Formula, Space group, Case, Method, Remark, Result, experiment
CuCl2, -, "sheet, uniaxial strain of +3% in the sheet plane, transverse to the shortest primitive vector", PBEsol+U, doubtful: it relaxed to a cell whose proportions differ from the given one's by over 8%, maximum atom-resolved spin moment 0.556 Bohr magnetons; ΔE vs. the undeformed cell 0.992 meV per atom; 2D uniaxial stress σ (positive in tension) 0.320 N/m, -
Hf3VO8, "P-4m2, no. 115", -, HSE06, -, maximum atom-resolved spin moment 0.875 Bohr magnetons, -
Mn4Ta2O9, "P-3c1, no. 165", -, PBE+U, -, maximum atom-resolved spin moment 4.610 Bohr magnetons, "ordered moment = 4.8 μB (trigonal corundum-derived, for Mn, 1 K, powder neutron diffraction)"
Rb2Li3NiO4, "Ibam, no. 72", -, PBE+U, -, maximum atom-resolved spin moment 2.000 Bohr magnetons, -
GdZnTl, P63/mmc, -, r2SCAN, -, maximum atom-resolved spin moment 7.270 Bohr magnetons, -
NiBrI, "R3m, no. 160", (0001) in-plane biaxial strain of +1.5%, rev-vdW-DF2, -, maximum atom-resolved spin moment 1.238 Bohr magnetons; ΔE vs. the undeformed cell 3.140 meV per atom; average in-plane stress (σxx + σyy)/2 (tensile > 0) 1.366 GPa, -
CsMnI3, "P63/mmc, no. 194", -, PBEsol, -, maximum atom-resolved spin moment 4.331 Bohr magnetons, "ordered moment = 3.7 μB (powder, for Mn, neutron diffraction)"
Rb4CrPtF12, "R-3m, no. 166", at the lattice parameters of K4CrPtF12, PBEsol, -, maximum atom-resolved spin moment 2.045 Bohr magnetons, -
K2Mn6O13, "C2/m, no. 12", -, r2SCAN, -, maximum atom-resolved spin moment 3.000 Bohr magnetons, -
GdYBr6, -, sheet, r2SCAN, -, maximum atom-resolved spin moment 6.765 Bohr magnetons, -
CrTaO4, I41md, "+2.4% biaxial strain in the (110) plane, other dimensions held", vdW-DF-C09, -, maximum atom-resolved spin moment 2.731 Bohr magnetons, -
LiGeVO4, "Cmcm, no. 63", -, PBE+U, -, maximum atom-resolved spin moment 1.890 Bohr magnetons, -
TiMo2ReS8, "P3m1, no. 156", -, LDA, -, maximum atom-resolved spin moment 0.001 Bohr magnetons, -
BaSrLaRuO6, R3, -1.5% biaxial strain in the (0001) plane, AM05, -, maximum atom-resolved spin moment 1.874 Bohr magnetons, -
V2CrB2, "P4/mbm, no. 127", -, PBE, -, maximum atom-resolved spin moment 0.000 Bohr magnetons, -
NiCu, Fdd2, -, LAK, -, maximum atom-resolved spin moment 0.623 Bohr magnetons, -
Pb2CuTeO6, "I4/m, no. 87", -, LDA, -, maximum atom-resolved spin moment 0.552 Bohr magnetons, -
Na2CrP2O8, "Pba2, no. 32", -, r2SCAN, -, maximum atom-resolved spin moment 2.040 Bohr magnetons, -
FePtGe2, P21, -, r2SCAN, -, maximum atom-resolved spin moment 2.379 Bohr magnetons, -
BaScMnO4, "Pnma, no. 62", -, PBE+U, -, maximum atom-resolved spin moment 3.760 Bohr magnetons, -
MnTi2SnO6, "R3, no. 146", (0001) in-plane biaxial strain of +2%, r2SCAN, -, maximum atom-resolved spin moment 4.519 Bohr magnetons, -
Na3FeTi7O17, "Cm, no. 8", -, PBE+U, -, maximum atom-resolved spin moment 4.300 Bohr magnetons, -
Li2NiV3O8, "P31c, no. 159", -, PBE+U, -, maximum atom-resolved spin moment 1.790 Bohr magnetons, -
CdMnSSe, "P3m1, no. 156", alternating spin-up and spin-down (0001) planes, PBE, -, maximum atom-resolved spin moment 4.304 Bohr magnetons; energy relative to the FM-initialized state -14.60 meV per Mn atom, -